DFT results

PBEsol predicts that high-temperature tetragonal La$_{2}$NiO$_{4}$ has a largest on-site spin moment of 1.195 μ_B. Experimentally, La2NiO4 (P42/ncm) has an ordered moment of 1.7 μB (for Ni, roughly). EAM (force field) predicts that Ag$_{9}$Cu intermetallic [P4/m] (remark: without LO-TO splitting) has a highest-frequency Γ mode without LO–TO splitting of 179 cm-1. r2SCAN+rVV10 predicts that magnesium cadmium tin sulfide (MgCd$_{2}$SnS$_{4}$) [Imm2] has a median optical excitation energy of 4.170 eV. AM05 predicts that Y$_{3}$CoAg$_{2}$ intermetallic [P4/mmm] has a magnetic moment of 0.10 μ_B/atom. PBEsol predicts that Na3P [Pm-3m] has a bulk modulus B$_{0}$ of 14 GPa. As measured, Na3P (hexagonal Na3As-type, P63/mmc) has a bulk modulus of 26.5 GPa (powder, 300 K, XRD pressure-volume data). LDA predicts that potassium manganese fluoride (K$_{2}$MnF$_{4}$) [Fmmm] (at the lattice parameters of Rb$_{2}$MnF$_{4}$) has a magnetic moment of 0.00 μ_B/atom. HSE06 gives CaY2ZrO6 [R3] (+6.75% shear strain between [0001] and [11-20]) a theoretical VBM–CBM gap of 6.24 eV. HSE06+D3 predicts that CS$_{2}$ [Cmce] (pressure: 1 GPa) has a theoretical smallest direct gap of 3.856 eV and a hole effective mass (harmonic mean over directions) of 1.133 m_0. PBEsol predicts that Cu2Co3In3 [P-62m] has a heat of formation of 0.29 eV/atom. SevenNet-0 (machine-learned potential) gives TiSiC$_{2}$ [R3m] (remark: without LO-TO splitting) a highest-frequency Γ mode without LO–TO splitting of 830 cm-1. r2SCAN+SOC gives magnesium manganese selenide (MgMnSe$_{2}$) [P4/mmm] (remark: not the ground state) a density of electronic states g(E) within roughly 0.4 eV on either side of the Fermi level of 0.059 states/eV per atom, a largest on-site spin moment of 4.468 μ_B and a maximum absolute site-resolved orbital moment m$_{orb}$ of 0.006 μ_B. PBEsol predicts that Fe$_{3}$PdNi$_{12}$ intermetallic [P4/mmm] has a density of electronic states g(E) within roughly 0.4 eV on either side of the Fermi level of 0.979 states/eV per atom, a degree of spin polarisation around E$_{F}$ of -53.41 %, a modulus of rigidity (Hill average) of 103.3 GPa, an E$_{VRH}$ of 268.4 GPa, a C$_{11}$ of 306.1 GPa and a C$_{12}$ of 181.0 GPa. PBEsol predicts that titanium aluminum nitride (TiAl$_{3}$N$_{4}$) [Pm$\bar{3}$m] has a density of electronic states g(E) within roughly 0.2 eV on either side of the Fermi level of 0.168 states/eV per atom. MACE-MPA-0 (machine-learned potential) predicts that Ti$_{4}$GaC$_{2}$Se [P$\bar{6}$m2] has a C$_{44}$ of 108.6 GPa, a Poisson's ratio ν$_{H}$ in the Hill approximation of 0.225, a polycrystalline longitudinal sound velocity of 7.243 km s⁻¹, a S-wave velocity of the polycrystalline material of 4.314 km s⁻¹ and a θ$_{D}$ from elastic constants of 595.4 K. revPBE0 gives LiH2I [P21/m] (+1.5% biaxial strain in the (001) plane) a theoretical VBM–CBM gap of 6.66 eV. SCAN predicts that Ga$_{5}$AlP$_{2}$As$_{4}$ [Pmm2] has a hole effective mass (harmonic mean over directions) of 0.170 m_0. MS-PBEl predicts that hafnium molybdenum vanadium telluride (HfMoVTe$_{6}$) [P3m1] has a magnetic moment of 0.15 μ_B/atom. HSE06+D3 predicts that ScSCl [R3m] has a theoretical VBM–CBM gap of 3.80 eV. r2SCAN+D4 gives CO$_{2}$-III (biaxial ε$_{∥}$ = +1.5%, (010) plane) an energy difference ΔE with respect to the unstrained lattice of 0.336 meV per atom and an average in-plane stress (tensile positive) of 0.253 GPa. HSE06 gives CsRbLi2SSe [Amm2] a theoretical VBM–CBM gap of 2.78 eV. mBEEF gives SrCaIr3Rh [R-3m] (R-3m order with 25% unlike pairs) (remark: doubtful: it includes the strain energy of another functional's geometry) a total-energy difference E − E(ordered R3m) of -8.156 meV per atom. r2SCAN+D3(BJ) gives C$_{9}$H$_{5}$N [P$\bar{1}$] (biaxial ε$_{∥}$ = +1.5%, (001) plane) a cell volume per atom of 11.1 Å^3/atom. In experiments on unstrained C9H5N (P-1), the volume is 11.28 Å³/atom (120 K, diffraction). PBEsol predicts that platinum gold oxide (PtAuO$_{2}$) [P2/m] has a crystallographic density D$_{x}$ of 12.60 g/cm³, an avg. NN distance r$_{NN}$ of 2.078 Å, a b of 3.087 Å, a c lattice constant of 6.171 Å, a conventional unit-cell parameter β of 101.5 ° and an average distance from the Au site to its 2 nearest neighbors of 2.346 Å. r²SCAN predicts that B$_{2}$Sb$_{3}$N$_{4}$P [I$\bar{4}$m2] has a cell volume per atom of 13.7 Å^3/atom. LDA gives VZrPt2S8 [P3m1] a magnetic moment of 0.09 μ_B/atom. HSEsol predicts that LiTePSe [R3m] has a theoretical VBM–CBM gap of 0.35 eV. SevenNet-l3i5 (machine-learned potential) gives UOsB4 [Cmmm] a cell volume per atom of 10.2 Å^3/atom. PBEsol predicts that Al4N2AsSb [P-4m2] has an imaginary refractive index (589 nm) of 1.236, an optical constant n at 193 nm of 1.747 and an imaginary refractive index (193 nm) of 2.217. PBEsol predicts that TaTi$_{3}$V$_{6}$W$_{2}$ intermetallic [R$\bar{3}$m] (R$\bar{3}$m-type order, 50% pairs of dissimilar atoms) has a theoretical VBM–CBM gap of 0.00 eV. r²SCAN predicts that Mn$_{3}$Si$_{2}$Te$_{6}$ [P$\bar{3}$1c] (remark: not the ground state) has a unit-cell parameter a of 7.075 Å, a c lattice constant of 14.46 Å, a crystallographic density D$_{x}$ of 5.226 g/cm³ and an avg. NN distance r$_{NN}$ of 2.599 Å. In experiments on it, a = 7.032, c = 14.249 Å (300 K, powder XRD). PBEsol gives cadmium tin phosphide (CdSnP$_{2}$) [P$\bar{4}$m2] a cell volume per atom of 25.1 Å^3/atom. PET-MAD-S 1.6 (machine-learned potential) predicts that CuGaBr4 [I-4] has a C$_{44}$ of 12.61 GPa, a Poisson's ratio ν$_{H}$ in the Hill approximation of 0.229, a polycrystalline longitudinal sound velocity of 2.261 km s⁻¹, a S-wave velocity of the polycrystalline material of 1.340 km s⁻¹ and a θ$_{D}$ from elastic constants of 142.6 K.